Computed values

* Fe2O(PO4) (C2/c): PBE+U largest atomic moment 3.86 μB, magnetisation 0.00 T, lead of parallel spins over the best other order -77 meV per magnetic atom; vs measured: Fe2O(PO4) (Pnma): ordered moment = 4.22 μB (for Fe, the larger of two iron sites, at 12.1 K)